Calculated properties

| Crystal | Space group | System | measured | Functional | Remark | Result |
|---|---|---|---|---|---|---|
| Pb2 Se4 Si1 | P2₁/c | +1.5% biaxial strain parallel to (001) | Pb2 Se4 Si1 (P21/c): a = 8.567, b = 7.074, c = 13.616 Å (diffraction, on the paper's own axes) | DFT-PBEsol | - | a 8.587 angstrom; length of lattice vector b 7.243 angstrom; lattice parameter c 13.44 angstrom; volumetric mass density 6.352 g/cm3; mean NN distance 2.467 angstrom; shortest Se–neighbor distance in the first coordination shell 2.283 angstrom |
| TiNiSi2 | P4/mmm | +2% uniaxial strain along [001] | - | DFT-PBEsol | - | density of states within about 0.2 eV of the Fermi energy 0.492 states/eV per atom; strain energy 3.302 meV/atom; uniaxial stress (+ tensile, − compressive) 4.226 GPa |
| Cr1 S2 Tl1 | R3m | - | Cr1 S2 Tl1 (phase not stated): saturation moment per atom = 0.497 μB (powder, 3 K) | DFT-r2SCAN | - | net magnetic moment μ 0.73 Bohr magnetons per atom |
| Co1 Fe2 O4 | Fd-3m | +1% biaxial strain parallel to (001) | - | rigid-ion Morse (force field) | - | strain energy 1.334 meV/atom; average in-plane stress (σxx + σyy)/2 (tensile > 0) 2.034 GPa |
| Ge1 Si5 | Imm2 | P = 8 GPa | - | DFT-PBEsol | - | longest Ge bond length in the first coordination shell 2.338 angstrom; volume change -7.297 % |
| As2 Ni2 Pr1 | P4/nmm | - | - | DFT-PBE | - | ΔHf -0.83 eV atom⁻¹ |
| Al8 As3 P2 Sb3 | P3m1 | -1.2% uniaxial strain parallel to [0001] | - | DFT-r2SCAN | - | volume 24.4 Å^3/atom |
| Cr1 N2 Nb1 | P4/mmm | +1.5% uniaxial strain parallel to [100] | - | DFT-PBEsol | - | density of states within about 0.2 eV of the Fermi energy 0.465 states/eV per atom; mean magnitude of the group velocity on the Fermi surface 5.821 10⁵ m/s; near-EF spin polarization 5.01 %; highest spin magnetic moment among all atomic sites 2.397 Bohr magnetons; uniaxial stress (+ tensile, − compressive) 5.857 GPa |
| Ag1 Cs2 S4 Ta1 | Fddd | +1% uniaxial strain parallel to [001] | - | DFT-PBEsol | - | calculated smallest valence-to-conduction band gap at the same k-point 2.598 eV |
| Ag3 Pt1 | Cmmm | - | - | DFT (LDA) | - | mean NN distance 2.792 angstrom; a 5.636 angstrom; length of lattice vector b 7.805 angstrom; lattice parameter c 2.830 angstrom; avg. NN distance at the Pt site (12 neighbors) 2.803 angstrom |
| elpasolite-type Cs₂AgInF₆ | - | uniaxial [001] strain of +3%, laterally clamped | - | DFT-PBEsol | doubtful | orientationally averaged effective hole mass (harmonic average) 1.826 m₀ |
| Nb1 Re5 | Cmmm | - | - | DFT-PBE | - | density of states within about 0.2 eV of the Fermi energy 0.911 states/eV per atom |